Calculations on W5MoSi2 [P-4m2] with PET-MAD-S 1.6 (machine-learned potential) (remark: without LO-TO splitting) yield a highest zone-center phonon frequency of 323 cm⁻¹. With PET-OMAD-S (machine-learned potential), we obtain for tetragonal HgZnSn₂As₄ [I-4, tetragonal] (remark: without LO-TO splitting) a highest zone-center phonon frequency of 228 cm⁻¹. With PBEsol, we obtain for GaAlBP3 [P3m1] (remark: without LO-TO splitting) a highest zone-center phonon frequency of 705 cm⁻¹. With r2SCAN, we obtain for cubic BeTe [F-43m, cubic] ([001] axis strained uniaxially by +0.5%) (remark: without LO-TO splitting) a highest zone-center phonon frequency of 455 cm⁻¹. When BeTe (F-43m) is measured, the highest zone-centre phonon is 461 cm⁻¹ (film, Raman scattering). Calculations on InAlAsP [P-4m2] with r2SCAN (remark: without LO-TO splitting) yield a highest zone-center phonon frequency of 410 cm⁻¹. Calculations on trigonal MgTlO₆I [P312, trigonal] (under 8 GPa pressure) with r2SCAN (remark: without LO-TO splitting) yield a highest zone-center phonon frequency of 750 cm⁻¹. Calculations on orthorhombic Al₃InPAsSb₂ [Amm2, orthorhombic] (cell parameters taken from Al₃GaPAsSb₂) with PBEsol+D3(BJ)-ATM (remark: without LO-TO splitting) yield a highest zone-center phonon frequency of 427 cm⁻¹. With SevenNet-l3i5 (machine-learned potential), we obtain for orthorhombic AlW₂C₂ [Immm, orthorhombic] (remark: doubtful: it relaxed to a cell whose proportions differ from the given one's by over 8%; without LO-TO splitting) a highest zone-center phonon frequency of 657 cm⁻¹. With PBEsol, we obtain for RbKCaH4 [I4mm] (remark: without LO-TO splitting) a highest zone-center phonon frequency of 1217 cm⁻¹. Calculations on tetragonal KNaMg₂Bi₂ [P4mm, tetragonal] with PET-MAD-S 1.6 (machine-learned potential) (remark: without LO-TO splitting) yield a highest zone-center phonon frequency of 255 cm⁻¹. Calculations on rhombohedral As₂S₂Se [R3m, rhombohedral] with MACE-MPA-0+D3(BJ) (machine-learned potential) (remark: without LO-TO splitting) yield a highest zone-center phonon frequency of 327 cm⁻¹. With SevenNet-l3i5 (machine-learned potential), we obtain for L12 TiPd3 [Pm-3m] (-2% biaxial strain in the (001) plane) (remark: without LO-TO splitting) a highest zone-center phonon frequency of 224 cm⁻¹. With PBEsol, we obtain for tetragonal Cs₄RbCuO₂Te [P4/mmm, tetragonal] (remark: without LO-TO splitting) a highest zone-center phonon frequency of 608 cm⁻¹. With HISS+SOC, we obtain for CaSiSeO6 [P312] (remark: without LO-TO splitting) a highest zone-center phonon frequency of 842 cm⁻¹. With Stillinger-Weber (force field), we obtain for orthorhombic Hg₄ZnSe₂Te₃ [Imm2, orthorhombic] (remark: without LO-TO splitting) a highest zone-center phonon frequency of 289 cm⁻¹. Calculations on hexagonal Y₃ZnIn₂Al₃ [P-62m, hexagonal] with SevenNet-l3i5 (machine-learned potential) (remark: without LO-TO splitting) yield a highest zone-center phonon frequency of 234 cm⁻¹. With HSE06, we obtain for NaLiTeO4 [I-4] (+0.8% uniaxial strain along [110]) (remark: without LO-TO splitting) a highest zone-center phonon frequency of 817 cm⁻¹. Calculations on cubic Ag₃SO₄F [P-43m, cubic] ([110] axis strained uniaxially by -1%) with SevenNet-l3i5 (machine-learned potential) (remark: without LO-TO splitting) yield a highest zone-center phonon frequency of 955 cm⁻¹. Calculations on orthorhombic KNa₂P [Pmmn, orthorhombic] (+1.5% (001) biaxial strain) with LDA (remark: without LO-TO splitting) yield a highest zone-center phonon frequency of 235 cm⁻¹. With HSE06, we obtain for LaPdMnGe2 [I-4m2] (+2% biaxial strain in the (110) plane) (remark: without LO-TO splitting) a highest zone-center phonon frequency of 216 cm⁻¹. Calculations on tetragonal WPtCd [P4/nmm, tetragonal] (-3% (001) biaxial strain) with PBEsol (remark: without LO-TO splitting) yield a highest zone-center phonon frequency of 225 cm⁻¹. Calculations on orthorhombic Ag₄Al₃ [Immm, orthorhombic] with EAM (force field) (remark: doubtful: it relaxed to a cell whose proportions differ from the given one's by over 8%; without LO-TO splitting) yield a highest zone-center phonon frequency of 259 cm⁻¹. Calculations on tetragonal TaGaP [P4/nmm, tetragonal] (cell parameters taken from TaSiP) with PBEsol (remark: without LO-TO splitting) yield a highest zone-center phonon frequency of 360 cm⁻¹. Calculations on monoclinic InSn₃C₃N [Pm, monoclinic] with SevenNet-0 (machine-learned potential) (remark: without LO-TO splitting) yield a highest zone-center phonon frequency of 677 cm⁻¹. With PBEsol, we obtain for orthorhombic CsAlSeS [Ama2, orthorhombic] (remark: without LO-TO splitting) a highest zone-center phonon frequency of 493 cm⁻¹. With r2SCAN, we obtain for tetragonal In₄GeSb₂Se [I-42m, tetragonal] (cell parameters taken from In₄GeSb₂Te) (remark: without LO-TO splitting) a highest zone-center phonon frequency of 209 cm⁻¹. With SevenNet-l3i5 (machine-learned potential), we obtain for trigonal Zn₂Hg₂Se₃Te [P3m1, trigonal] (cell parameters taken from Cd₂Hg₂Se₃Te) (remark: without LO-TO splitting) a highest zone-center phonon frequency of 167 cm⁻¹. With PBEsol, we obtain for Ti2PtIrCu2Al2 [P-4m2] (remark: without LO-TO splitting) a highest zone-center phonon frequency of 341 cm⁻¹. Calculations on rhombohedral Sn₂Pb₃Se₂Te₃ [R3m, rhombohedral] ([1-100] axis strained uniaxially by -2.4%) with r2SCAN (remark: without LO-TO splitting) yield a highest zone-center phonon frequency of 144 cm⁻¹. Calculations on 1T-PdSe₂ (+0.75% [0001]/[1-100] shear strain) with r2SCAN (remark: without LO-TO splitting) yield a highest zone-center phonon frequency of 231 cm⁻¹. Experimentally, unstrained PdSe2 (orthorhombic puckered pentagonal layered, Pbca) has a highest zone-centre phonon of 271.5 cm⁻¹ (300 K, Raman). With PET-OMat-S (machine-learned potential), we obtain for tetragonal Pb₃GeSe₄ [P4/mmm, tetragonal] (cell parameters taken from Pb₃SnSe₄) (remark: without LO-TO splitting) a highest zone-center phonon frequency of 148 cm⁻¹. Calculations on trigonal CaScLi₂Ga₂ [P-3m1, trigonal] with HSE06 (remark: without LO-TO splitting) yield a highest zone-center phonon frequency of 400 cm⁻¹.